AsTlF6 (R-3): theory against experiment

Lattice constant c: calculated: r2SCAN meta-GGA 7.525 Å; HSE06 hybrid DFT 7.771 Å; DFT (PBEsol) 14.62 Å | expt.: 7.674 Å (single crystal, 200 K, single-crystal X-ray diffraction); 7.59 Å (powder XRD)
Lattice constant a: calculated: r2SCAN meta-GGA 7.471 Å; DFT (PBEsol) 5.571 Å; HSE06 hybrid DFT 7.668 Å | expt.: 7.55 Å (powder XRD); 7.508 Å (single crystal, 200 K, single-crystal X-ray diffraction)